DFT results

[GGA-PBEsol] InScN2 [No. 166], +1.2% isotropic strain within the (0001) plane (remark: without LO-TO splitting): highest zone-center phonon = 566 cm⁻¹
[DFT-LDA] MoZrSe4 [P-6m2], -2% biaxial strain in the (0001) plane: volume = 21.1 Å³ per atom
[GGA-PBE] PdCo2Mn [No. 99]: magnetic moment = 1.84 μB per atom
[r²SCAN+rVV10] Mo, 20 GPa: density of states within about 0.2 eV of the Fermi level = 0.545 states/eV per atom, mean Fermi velocity = 8.909 10⁵ m/s, Drude plasma energy (mean over directions) = 9.386 eV, resistivity times mean free path, ρλ (mean over directions) = 5.699 10⁻¹⁶ Ω m²; vs experiment: Mo (Im-3m): product of resistivity and mean free path 7.7 10⁻¹⁶ Ω m² (film, 295 K, by Fuchs' model, Fuchs-Sondheimer fit of resistivity against thickness); Mo (Im-3m) at ambient pressure: plasma energy 7.5 eV
[HSE06@PBE] BiNbLi2O6 [No. 146]: calculated band gap = 1.46 eV
[rVV10] wurtzite GaAs [P63mc]: volume = 23.8 Å³ per atom; vs experiment: GaAs (F-43m): volume 22.59 Å³/atom (diffraction)
[PET-OMat-S (machine-learned potential)] NiPt3Ge2Si2 [No. 6], +3% biaxial (001) strain at constant perpendicular cell length: energy relative to the unstrained cell = 26.70 meV/atom, mean in-plane stress, positive in tension = 8.569 GPa
[GGA-PBE] AgW3 [No. 10], 2.5 GPa: lattice constant a = 2.692 Å, lattice constant b = 4.541 Å, lattice constant c = 5.415 Å, density = 16.82 g/cm³, mean distance to the nearest neighbour = 2.692 Å, shortest distance from W to its first shell of neighbours = 2.692 Å
[r2SCAN meta-GGA] MnPtIn [P63/mmc]: density of states within about 0.2 eV of the Fermi level = 0.320 states/eV per atom, spin polarisation near the Fermi level = -7.40 %, largest spin moment on one atom = 4.122 μB
[HSE06@PBE] Sn2ZrBa3O9 [No. 164]: calculated smallest direct gap = 4.395 eV
[rVV10] MoWO6 [No. 6], +1.5% isotropic strain within the (001) plane (remark: doubtful): electron effective mass = 1.05 electron masses
[r2SCAN meta-GGA] 4H-ZnS (remark: without LO-TO splitting): highest zone-center phonon = 340 cm⁻¹; vs experiment: ZnS (F-43m): highest zone-centre phonon 277 cm⁻¹ (Raman scattering at room temperature)